DFT results

Nb2Mn3Al (space group P63/mmc, #194) / r2SCAN+rVV10 / bulk modulus B 119 GPa
Ti2V3N5 (space group C2/m, #12) / r2SCAN meta-GGA / bulk modulus B 270 GPa
LiHgBi (space group Pnma, #62) / r2SCAN+D4 / bulk modulus B 29 GPa
Ta24Os5Au3 (space group Im-3, #204) / r2SCAN meta-GGA / bulk modulus B 246 GPa
Ti3W4B8 (space group P42mc, #105) / GGA-PBEsol / bulk modulus B 310 GPa
NaCrTe2 (space group Fd-3m, #227) / r2SCAN+rVV10 / bulk modulus B 44 GPa
Ti15MnC15H (space group R-3m, #166) / r2SCAN meta-GGA / bulk modulus B 248 GPa
Cr2GeN (space group Cmcm) / r2SCAN meta-GGA / bulk modulus B 150 GPa
VWB (space group Pnma, #62) / r2SCAN meta-GGA / bulk modulus B 307 GPa
SrCeBiAuO6 (space group P2/m, #10) / r2SCAN meta-GGA / bulk modulus B 103 GPa
MoS2 (space group I-42d, #122) / r2SCAN+D4 / bulk modulus B 18 GPa; vs measured: MoS2 (P63/mmc): bulk modulus 53.4 GPa (powder, energy-dispersive synchrotron XRD in a diamond anvil cell)
pyrochlore Lu2V2O7 (space group Fd-3m, #227) / r2SCAN meta-GGA / bulk modulus B 219 GPa
YCu3GaTc3O12 (space group R-3) / r2SCAN+U / bulk modulus B 228 GPa
ordered Hf0.5Zr0.5Pd3 (space group R-3m, #166) / r2SCAN meta-GGA / bulk modulus B 191 GPa
V4As3 (space group Cmcm, #63), no spin / r2SCAN meta-GGA / bulk modulus B 166 GPa
CuFeO(AsO4) (space group Pnma, #62) / r2SCAN meta-GGA / bulk modulus B 131 GPa
SmMn2Si2 (space group I4/mmm) / r2SCAN meta-GGA / bulk modulus B 94 GPa
Na2CoAlO4 (space group Pc, #7) / r2SCAN meta-GGA / bulk modulus B 84 GPa
PaMn2Ge2 (space group I4/mmm, #139) / r2SCAN meta-GGA / bulk modulus B 102 GPa
Li3AlCrO5 (space group Pna21, #33) / r2SCAN+U / bulk modulus B 85 GPa
LiYTeSe (space group R3m, #160) / r2SCAN+rVV10 / bulk modulus B 41 GPa
Li2Mn3Al3B16 (space group P6/mmm, #191) / r2SCAN meta-GGA / bulk modulus B 172 GPa
SrLa3Mn3AlSi4B12 (space group P1, #1) / r2SCAN meta-GGA / bulk modulus B 119 GPa
YRhSb (space group Pnma, #62) / r2SCAN meta-GGA / bulk modulus B 120 GPa